Simulation summary

Formula; Symmetry; Functional; Remark; Result; expt.
I2O5; C2; r2SCAN+D4; -; theoretical energy gap 3.27 eV; -
CsPdF5; P-1; r2SCAN+rVV10; -; heat of formation -2.06 eV per atom; -
LaVO2N; P2_12_12_1; PBEsol; the magnetic order is undecided; net magnetization 0.00 μB/atom; -
Sc2Nb3Si4; P2_1/c; PBE; -; heat of formation -0.83 eV per atom; -
Zn2Mo3O8; R3m; r2SCAN+D4; -; mean atomic volume 11.5 Å³/atom; Zn2Mo3O8 (P63mc): volume 11.00 Å³/atom (18 K, diffraction)
Cs3CuO3; P6_3/m; r2SCAN; -; "volumetric mass density 4.59 g cm⁻³; E_hull (compound itself excluded from the hull) 19 meV/atom; cohesive energy of the solid 3.21 eV per atom"; -
O; C2/m; r2SCAN+D4; -; net magnetization 0.00 μB/atom; -
SmPdTl; P-62m; r2SCAN; -; "volumetric mass density 11.13 g cm⁻³; E_hull (compound itself excluded from the hull) -36 meV/atom; DOS at the Fermi level 0.72 per eV per atom"; -
LiMoO2; I4_1/amd; r2SCAN+U; -; net moment per magnetic atom from an unconstrained noncollinear calculation 0.00 Bohr magnetons; -
Ca3Al2O6; I4/mmm; AFQMC on cohesion (against r2SCAN); -; AFQMC correction to the cohesive energy -0.13 eV per atom; -
SrSi2; R-3m; r2SCAN; -; net magnetization 0.00 μB/atom; -
Rb2KCrF6; Fm-3m; PBE; -; "largest site-resolved magnetic moment 2.38 Bohr magnetons; saturation magnetisation μ_0M_s 0.19 T; min(E_non-FM) − EFM 0.0 meV per magnetic atom"; -
ordered MgSe0.5S0.5; I-42d; HSE06; -; theoretical energy gap 3.94 eV; -
CoFeVO5; C2/m; r2SCAN+U; -; "current spin polarization P (maximized over direction) 0.0 %; maximal altermagnetic spin-splitting energy 0.00 eV; mean altermagnetic band splitting 0.000 eV; energy of the lowest non-altermagnetic order relative to the lowest altermagnetic order 0.0 meV per magnetic atom"; -
CuFeSe2; P-42m; r2SCAN; -; splitting between majority- and minority-spin CBMs 0.00 eV; -
K2Cd(N3)4; C2; DD-r2SCANH with spin-orbit coupling; -; excess of the smallest direct bandgap over the fundamental bandgap at the DD-r2SCANH level 0.08 eV; -